Task: estimate the HSE06@PBE result for the (010) face of CdAs (Pbca, #61) (3.9 Å film).
Answer: computed band gap 1.4 eV

Task: estimate the PBE+D3(BJ) result for the (101̄1) face of akimotoite (MgSiO₃) (R3̄, #148) (15.6 Å film).
Answer: computed band gap 3.4 eV
As measured, bulk MgSiO3 (enstatite, Pbca) has a band gap of 8.8 eV (300 K, normal-incidence specular reflectance).

Task: estimate the HSE06+D3(BJ) result for the (110) surface of chalcopyrite CuGaSe2 (I-42d) (6.0 Å film).
Answer: computed band gap 1.6 eV
Experiment gives bulk CuGaSe2 (chalcopyrite, I-42d) a band gap of 1.63 eV (298 K).

Task: estimate the PBEsol result for the (001) surface of CoFe (Cmme) (7.9 Å film).
Answer: computed band gap 0.0 eV
Measurements on bulk CoFe (phase not stated) find a band gap of 0 eV (metallic, no gap).

Task: estimate the vdW-DF result for the (111) face of vacancy-ordered double perovskite Rb₂PdCl₆ (Fm3̄m, #225) (11.4 Å film).
Answer: computed band gap 1.3 eV

Q: What does r²SCAN give for the (112̄0) face of ordered In₀.₈Al₀.₂P (R3m, #160) (8.3 Å film)?
A: The computed band gap is 1.7 eV.
In the lab, In0.8Al0.2P (P63mc) shows a band gap of 1.8 eV (nanostructure, 300 K, broad cathodoluminescence peak assigned to the shell).

Task: estimate the LDA+SOC result for NbMo2ReS8 (Pmm2).
Answer: computed band gap 0.0 eV

Task: estimate the LDA result for Sb2Se3 (Pnma).
Answer: computed band gap 0.7 eV
Measurements on it find a band gap of 1.2 eV (orthorhombic, 0 K, approximate).

Q: What does PBE0@PBE give for the (110) face of zinc-blende InP (6.2 Å film)?
A: The computed band gap is 1.8 eV.
In experiments on bulk InP (cubic (-43m), F-43m), the band gap is 1.35 eV.

Q: What does r²SCAN give for NbMo (Cmmm, #65)?
A: The computed band gap is 0.0 eV.

Task: estimate the rVV10 result for the (110) face of Co₂Cu₂Al (Imm2, #44) (8.3 Å film).
Answer: computed band gap 0.0 eV

Task: estimate the PBE result for the (100) surface of PbSbO2Br (I4mm) (3.9 Å film).
Answer: computed band gap 2.6 eV
Experimentally, bulk PbSbO2Br (alloy, I4/mmm) has a band gap of 2.67 eV (UV/Vis diffuse reflectance).

Q: What does HSE06@PBE give for WSeTe (P3̄m1, #164)?
A: The computed band gap is 1.1 eV.

Task: estimate the RPBE result for TiTa2NbC4 (P-1).
Answer: computed band gap 0.0 eV

Q: What does PBE give for Sr₄H₄BrCl₃ (I4mm, #107)?
A: The computed band gap is 4.1 eV.

Q: What does r²SCAN give for the (110) face of NaI (Fm3̄m, #225) (11.3 Å film)?
A: The computed band gap is 3.9 eV.
Experiment gives bulk NaI (rock salt, Fm-3m) a band gap of 5.9 eV (mostly low-temperature values).